Formula & Space group & measured & Functional & Result \\
\hline
Sr5ZrTi4O15 & R-3m & SrTi0.8Zr0.2O3 (alloy, Pm-3m): band gap = 3.19 eV (nanostructure, UV-visible absorption onset) & HSE & theoretical fundamental gap including spin–orbit effects 3.51 eV \\
Ca18Ga17SbSe18S27 & P3m1 & - & HSE & theoretical fundamental gap including spin–orbit effects 1.20 eV \\
Ba8PbGe7O24 & P1 & - & HSE & theoretical fundamental gap including spin–orbit effects 4.18 eV; crystal density 5.22 g/cm^3; energy relative to the most stable decomposition products 40 meV/atom \\
Sn24Ge7O36(CO4) & P1 & - & r2SCANh & theoretical fundamental gap including spin–orbit effects 2.40 eV; crystal density 5.55 g/cm^3; energy relative to the most stable decomposition products 141 meV/atom \\
Be16Ge8Si8BiP31 & P1 & - & r2SCANh & theoretical fundamental gap including spin–orbit effects 1.30 eV; crystal density 3.19 g/cm^3; energy relative to the most stable decomposition products 25 meV/atom \\
Ba7ZnSn12O32 (barium zinc tin oxide) & Cm & - & r2SCANh & theoretical fundamental gap including spin–orbit effects 3.34 eV; crystal density 5.89 g/cm^3; energy relative to the most stable decomposition products 66 meV/atom \\
Zn15SnTa8N24 (zinc tin tantalum nitride) & P1 & - & r2SCANh & theoretical fundamental gap including spin–orbit effects 1.55 eV; crystal density 7.79 g/cm^3; energy relative to the most stable decomposition products 57 meV/atom \\
Ga8SbAs7 & F-43m & - & HSE & theoretical fundamental gap including spin–orbit effects 0.71 eV; crystal density 5.28 g/cm^3; energy relative to the most stable decomposition products 18 meV/atom \\
ordered Al2SiTe0.125Se0.875 & I-4 & - & r2SCANh & theoretical fundamental gap including spin–orbit effects 1.79 eV; crystal density 2.93 g/cm^3; energy relative to the most stable decomposition products 68 meV/atom \\
ordered BaSn0.125Ge0.875O3 & P1 & - & HSE & theoretical fundamental gap including spin–orbit effects 5.09 eV; crystal density 5.04 g/cm^3; energy relative to the most stable decomposition products 46 meV/atom \\
Ag18ScIn8Al9O36 & P-3m1 & - & r2SCANh & theoretical fundamental gap including spin–orbit effects 2.09 eV; crystal density 6.77 g/cm^3; energy relative to the most stable decomposition products 98 meV/atom \\
Ag8Al7BO16 & P1 & - & r2SCANh & theoretical fundamental gap including spin–orbit effects 2.09 eV; crystal density 5.61 g/cm^3; energy relative to the most stable decomposition products 73 meV/atom \\
PbTi9O20 (lead titanium oxide) & C2/m & - & HSE & theoretical fundamental gap including spin–orbit effects 3.12 eV \\
YIn8Ga16Al7O48 & C2 & - & r2SCANh & theoretical fundamental gap including spin–orbit effects 3.65 eV; crystal density 5.74 g/cm^3; energy relative to the most stable decomposition products 53 meV/atom \\
Pb8Ti7SnO24 (lead titanium tin oxide) & Pm-3m & - & HSE & theoretical fundamental gap including spin–orbit effects 2.79 eV; crystal density 8.46 g/cm^3; energy relative to the most stable decomposition products 56 meV/atom \\
AlSb15Br48 & Cm & - & HSE06+D3 & theoretical fundamental gap including spin–orbit effects 3.15 eV; crystal density 4.59 g/cm^3; energy relative to the most stable decomposition products 16 meV/atom \\
BiAl31N32 & P-43m & - & HSE & theoretical fundamental gap including spin–orbit effects 1.41 eV \\
ordered Ba3W0.5Mo1.5O9 & R3 & - & HSE & theoretical fundamental gap including spin–orbit effects 4.44 eV; crystal density 6.32 g/cm^3; energy relative to the most stable decomposition products 27 meV/atom \\
Ag8Ga7AlTe8S8 & P1 & - & HSEsol & theoretical fundamental gap including spin–orbit effects 1.58 eV; crystal density 5.52 g/cm^3; energy relative to the most stable decomposition products 40 meV/atom \\
Ga3(NO2)4(NO3)16As & I-4 & - & HSE06+D3 & theoretical fundamental gap including spin–orbit effects 3.35 eV; crystal density 2.29 g/cm^3; energy relative to the most stable decomposition products 23 meV/atom \\
Gd3Ta12SbO36 & Cm & - & HSE & theoretical fundamental gap including spin–orbit effects 4.02 eV \\
ordered Sr1.75Ca0.25MnGe2OS6 & Cm & - & HSE & theoretical fundamental gap including spin–orbit effects 3.45 eV \\
Ag8Zn16B8O31Se & Cm & - & r2SCANh & theoretical fundamental gap including spin–orbit effects 1.46 eV; crystal density 6.31 g/cm^3; energy relative to the most stable decomposition products 126 meV/atom \\
Ag7CuZn16B8O32 & I-42m & - & r2SCANh & theoretical fundamental gap including spin–orbit effects 0.95 eV; crystal density 6.24 g/cm^3; energy relative to the most stable decomposition products 59 meV/atom \\